Compound, Symmetry, Case, Theory, Remark, Result, experimental value
Co2Ge2NiPtSi2, P4mm, 2/2 superlattice, PET-OMat-S (machine-learned potential), -, compression modulus 168 GPa, -
MoSe2, -, "sheet, two layers, turned 180°, Se over Se", PBE+D2, -, bilayer binding energy 0.229 J/m2, -
S2Ta, -, 2D sheet, PBE+D3(BJ), -, formation energy -1.06 eV/atom, -
NaSbSe2, Pmmn, -, DFT-r2SCAN, -, formation energy -0.72 eV/atom, -
CsSnIClBr, Pmm2, 2 + 2 superlattice, DFT-r2SCAN, -, V/N 41.9 A^3/atom, -
MoS2Se2Ti2W, P3m1, 1/1 superlattice, DFT-PBE, -, V/N 15.7 A^3/atom, -
Mg3S2Se4Zn3, P-4m2, 1/1 superlattice, DFT-r2SCAN, -, density 3.861 g cm⁻³; mean nearest-neighbour (NN) spacing 2.439 Å; unit-cell parameter a 4.032 Å; c 17.17 Å; average nearest-neighbor distance around Zn (CN = 4) 2.433 Å; average nearest-neighbor distance around Mg (CN = 4) 2.513 Å, -
LaLuTa2O8, P-1, 2 + 2 superlattice, SevenNet-0 (machine-learned potential), -, compression modulus 137 GPa, -
Ge2MoSi2W, P4mm, 2/2 superlattice, DFT (LDA), -, V/N 13.9 A^3/atom, -
CoGe2NiPd2Si2, Pm, 2/2 superlattice, DFT (LDA), "doubtful: the average over energy may be far from the value at the Fermi level itself, and can even change the other way", electronic density of states near the Fermi level (within about 0.4 eV) 0.315 states/eV per atom, -
BiLi2S4Sb, Pmma, 2/2 superlattice, DFT-PBE, -, V/N 21.1 A^3/atom, -
HgPbTe2, -, "2D sheet, bilayer, parallel stacking, Te over Hg", rev-vdW-DF2, doubtful, ionisation energy 5.30 eV, -
O2Pt, -, 2D sheet, rSCAN, -, ionisation energy 7.45 eV, -
BaO6SnSrTa, P4mm, 1/1 superlattice, DFT-PBEsol, -, electronic density of states near the Fermi level (within about 0.4 eV) 0.247 states/eV per atom, -
fcc Ca, Fm-3m, -, DFT-PBEsol, -, V/N 40.6 A^3/atom, "volume = 43.63 Å³/atom (299 K, diffraction)"
Pd4BiAs2PBr4, P1, 2 + 2 superlattice, DFT-PBE, -, electronic density of states near the Fermi level (within about 0.4 eV) 0.335 states/eV per atom, -
Pt6SbAs, I4mm, 1 + 1 superlattice, DFT-PBE, -, formation energy -0.12 eV/atom, -
BeFeNiSi, F-43m, -, rSCAN, -, electronic density of states near the Fermi level (within about 0.4 eV) 0.410 states/eV per atom, -
GeSiTaY, Pmc21, 1/1 superlattice, DFT-PBEsol, -, V/N 18.0 A^3/atom, -
Ge2SSeSn2Te2, Pm, 4/4 superlattice, DFT (LDA), -, V/N 25.6 A^3/atom, -
GeNiRuSi, P1, 4/4 superlattice, MACE-MPA-0 (machine-learned potential), -, V/N 12.9 A^3/atom, -
GaO3Sc, P63/mmc, -, DFT (LDA), -, conduction-band effective mass 0.39 mₑ, -
BiSbTe3, -, "sheet, two layers, turned 180°, Te over Te", PBEsol+D3(BJ), doubtful, ionisation energy 4.91 eV, -
Cl6CsRbSn, R-3m, 2/2 superlattice, DFT-PBE, -, formation energy -1.66 eV/atom, -